According to PET-OMat-S (machine-learned potential), ordered Sc₀.₈₇₅Ga₀.₁₂₅N (C2/m, monoclinic) has a Voigt–Reuss–Hill shear modulus of 133.4 GPa and an E_Hill of 325.6 GPa. According to GW (G0W0 from PBE), hexagonal CrSi₂ (+1% uniaxial strain parallel to [0001]) has a computed E_gap of 0.49 eV. In the lab, unstrained CrSi2 (P6222) shows a band gap of 0.35 eV. At the GGA-PBE level, CsCl-type ZnY (under 4 GPa) shows an electronic density of states near the Fermi level (within about 0.2 eV) of 1.136 states/eV per atom, a mean magnitude of the group velocity on the Fermi surface of 2.912 10⁵ m/s, an unscreened plasma energy averaged over polarisation directions of 4.162 eV and a mean ρ0 × λ over crystal directions of 9.995 10⁻¹⁶ Ω m². At the GGA-PBE level, BiCuCl₄ (R3̄m, rhombohedral) (remark: doubtful) shows a directional harmonic mean hole mass ⟨1/mh*⟩⁻¹ of 1.556 m₀. At the r²SCAN+rVV10 level, a 2D form of GeSe₂ shows an electron affinity (EA) of 5.65 eV. According to GGA-PBE, a 2D form of NiO has an electronic density of states near the Fermi level (within about 0.2 eV) of 0.674 states/eV per atom, a spin polarisation near the Fermi level of -38.71 % and a max. atomic spin moment ms of 0.857 μB. According to WC, Co₂Sc₃Si₃ (Cmcm, orthorhombic) (under 10 GPa) has an electronic density of states near the Fermi level (within about 0.4 eV) of 0.641 states/eV per atom. According to GGA-PBEsol, ordered Mg₀.₅Zn₀.₅SnO₃ (R3, rhombohedral) (+3.6% biaxial strain parallel to (0001), zero out-of-plane strain) (remark: doubtful) has a strain energy per atom of 34.88 meV atom⁻¹. At the LDA level, GaNiPd₂ (Pmm2, orthorhombic) shows a density ρ of 10.84 g/cm3, a ⟨dNN⟩ of 2.577 Å, an a-axis lattice constant of 2.810 Å, a b-axis lattice constant of 4.119 Å, a c-axis lattice parameter of 4.516 Å and a mean distance between the gallium site and the 12 closest atoms of 2.652 Å. At the SevenNet-l3i5 (machine-learned potential) level, a 2D form of Bi₂CrS₂Te₂ (+4.5% in-plane biaxial strain) shows a strain energy per atom of 22.51 meV atom⁻¹ and a mean normal membrane stress (tension positive) of 3.650 N/m. According to LDA, GaIn₂P₂As (P3̄m1, trigonal) has an atomic volume of 19.3 Å^3/atom. At the HSE06@PBE level, ZrAl₂SrO₆ (P4/mmm, tetragonal) shows a computed minimum direct energy gap of 4.328 eV. At the GFN1-xTB (tight binding) level, wurtzite GaAs (P63mc) (remark: without LO-TO splitting) shows a highest-frequency Γ mode without LO–TO splitting of 216 cm-1. Experiment gives GaAs (P63mc) a highest zone-centre phonon of 267 cm⁻¹ (nanostructure, Raman scattering at room temperature). At the PBE+D3(BJ) level, cubic CsPbBr3 (Pm-3m) (at 2 GPa) shows a computed minimum direct energy gap of 1.213 eV. According to r²SCAN, zircon-type ZrSiO₄ (under biaxial strain of +0.5% in the (100) plane) (remark: doubtful) has a CBM effective mass of 3.42 m₀. According to MACE-MPA-0+D3(BJ) (machine-learned potential), H₂Sb₂HfO₆ (P3̄m1, trigonal) has a lowest zone-centre optic mode frequency (negative when imaginary) of -86.18 cm-1. According to r²SCAN, Mn₃Sr₂O₅ (C2/m, monoclinic) has a magnetization M of 0.00 Bohr magnetons per atom. At the GGA-PBEsol level, ordered Cd₀.₅Mg₀.₅Se₀.₅Te₀.₅ (P4/mmm, tetragonal) (remark: without LO-TO splitting) shows a highest-frequency Γ mode without LO–TO splitting of 208 cm-1. According to GGA-PBE, ordered Hf₀.₇₅Zr₀.₂₅O₂ (I4̄2m, tetragonal) (under biaxial strain of -1% in the (001) plane) has an atomic volume of 11.1 Å^3/atom. At the PET-MAD-S 1.6 (machine-learned potential) level, InSc5N6 (Cm) shows a compression modulus of 154 GPa. According to r²SCAN, hexagonal NiTe (under biaxial strain of +1% in the (0001) plane) has a lowest zone-centre optic mode frequency (negative when imaginary) of 83.12 cm-1. According to SevenNet-0 (machine-learned potential), PbCa₂H₆ (P3̄m1, trigonal) has a compression modulus of 49 GPa. At the PET-OMAD-S (machine-learned potential) level, Zn₄Ca₃P₄ (Immm, orthorhombic) shows a ΔEf of -0.64 eV per atom. According to PBE+D3, ordered InGa₀.₅Al₀.₅O₃ (R3, rhombohedral) (remark: doubtful: it includes the strain energy of another functional's geometry) has a ΔEf of -1.96 eV per atom.